{"formula": "BeCdZn2S4", "sg": "Cm", "case": "selenium incorporated on the sulfur sublattice (site 1 of 8), 1 in 16", "xc": "DFT-PBEsol", "ΔE_sub [eV]": 0.42}
{"formula": "Li3Nb2VCo3Al3", "sg": "Cc", "xc": "PET-OMat-S (machine-learned potential)", "incompressibility [GPa]": 120}
{"formula": "Y2IrIn", "sg": "P4/mmm", "case": "cadmium incorporated on the indium sublattice, 1 in 8", "xc": "DFT-r2SCAN", "ΔE_sub [eV]": 0.38}
{"formula": "ordered HfS0.25Se1.5Te0.25", "sg": "P3m1", "xc": "r2SCAN+D3(BJ)-ATM", "density of states within about 0.4 eV of the Fermi energy [states/eV per atom]": 0.131}
{"formula": "Ni12Zn3Ge", "sg": "Im-3m", "xc": "DFT-r2SCAN", "net spin moment [μ_B/atom]": 0.29}
{"formula": "MgSiPAs", "sg": "Cc", "case": "(010) surface, 12.4 Å film", "xc": "DFT-r2SCAN", "ionization potential [eV]": 5.48}
{"formula": "Ti4WMn5", "sg": "P4/mmm", "case": "(110) face, 8.3 Å film", "xc": "DFT-PBEsol", "net spin moment [μ_B/atom]": 0.40}
{"formula": "SrSnO3", "sg": "Imma", "case": "vanadium incorporated on the tin sublattice, 1 in 6", "experiment": "undoped SrSnO3 (Pnma): band gap = 4.0 eV (approximate value)", "xc": "DFT-PBEsol", "computed largest spacing between adjacent energy levels near the Fermi level [eV]": 2.036, "computed HOMO-LUMO energy gap ΔEHL [eV]": 0.039}
{"formula": "SrCuO4", "sg": "P-1", "xc": "DFT-r2SCAN", "E_form [eV/atom]": -1.31}
{"formula": "Sc2In3AlN6", "sg": "P31m", "case": "Si substituting for N (next to 3 In and 1 Sc), 1 in 18", "xc": "TASK", "total magnetization of the cell [μB]": 1, "maximum atom-resolved spin moment [μB]": 0.188}
{"formula": "In3Ga3S2Te4", "sg": "Cm", "case": "2D sheet, 2 layers", "xc": "r2SCAN+D3(BJ)", "energy of cleavage [J/m2]": 0.25}
{"formula": "V2CoPd", "sg": "P4/mmm", "case": "cadmium incorporated on the palladium sublattice, 1 in 8", "xc": "SG4", "remark": "doubtful: it includes the strain energy of another functional's geometry", "ΔE_sub [eV]": 1.26}
{"formula": "Ba2UCuO6", "sg": "I4/m", "xc": "HISS", "maximum atom-resolved spin moment [μB]": 0.776}
{"formula": "6H-BaTiO3", "experiment": "BaTiO3 (P4mm): band gap = 3.2 eV", "xc": "DFT-HSE06", "computed largest spacing between adjacent energy levels near the Fermi level [eV]": 3.305, "computed HOMO-LUMO energy gap ΔEHL [eV]": 3.305}
{"formula": "Hf2PdAu3", "sg": "P4mm", "xc": "optPBE-vdW", "density of states within about 0.4 eV of the Fermi energy [states/eV per atom]": 0.350}
{"formula": "ordered Cd0.8Hg0.2S0.8Se0.2", "sg": "P1", "case": "bismuth incorporated on the sulfur sublattice (site 4 of 4), 1 in 12", "xc": "DD-r2SCANH", "remark": "doubtful: a hybrid seldom loses a moment, so this one has probably kept a false state from its start", "computed largest spacing between adjacent energy levels near the Fermi level [eV]": 0.656, "computed HOMO-LUMO energy gap ΔEHL [eV]": 0.000, "total magnetization of the cell [μB]": 0.000, "maximum atom-resolved spin moment [μB]": 0.000}
{"formula": "Mo4RuRh7Co4", "sg": "Fmm2", "xc": "DFT-PBEsol", "density of states within about 0.4 eV of the Fermi energy [states/eV per atom]": 0.996, "G_VRH [GPa]": 162.5, "VRH-averaged elastic modulus E [GPa]": 412.6, "highest zone-center phonon frequency of the computed cell [cm⁻¹]": 263.5, "mixing energy relative to MoRu2Co and MoRh2Co in the Pmm2 structure [meV/atom]": -1.723, "ν (Hill average)": 0.270}
{"formula": "ordered PbSn4Se2.5Te2.5", "sg": "P1", "case": "neutral vacant lead site (next to 5 Se and 1 Te), 40-atom cell, from the pure elements", "xc": "r2SCAN+rVV10", "remark": "doubtful: it includes the strain energy of another functional's geometry", "energy of formation [eV]": 1.20}
{"formula": "La3Y5S8", "sg": "R-3m", "case": "neutral vacant lanthanum site, 32-atom cell, from the pure elements", "xc": "BEEF-vdW", "remark": "doubtful: it includes the strain energy of another functional's geometry", "energy of formation [eV]": 1.39}
{"formula": "Pb7S3Se4", "sg": "Cm", "case": "Cl substituting for Se (site 1 of 4), 1 in 12", "xc": "DFT-PBEsol", "ΔE_sub [eV]": -0.30}
{"formula": "HfPo", "sg": "Fm-3m", "case": "(001) face, 8.9 Å film", "xc": "GAM", "surface energy γ [J/m2]": -0.11}
{"formula": "Pt9Pd2Sb", "sg": "P4/mmm", "case": "neutral Pd vacancy, 24-atom cell, from the pure elements", "xc": "DFT-r2SCAN", "energy of formation [eV]": 0.72}
{"formula": "UCu4Al8", "sg": "I4/mmm", "xc": "DFT-HSE06", "density of states within about 0.4 eV of the Fermi energy [states/eV per atom]": 0.348, "DOS spin polarization near EF [%]": 24.17, "maximum atom-resolved spin moment [μB]": 2.115}
{"formula": "Ti4Mo3", "sg": "C2/m", "xc": "DFT (LDA)", "computed energy band gap [eV]": 0.00}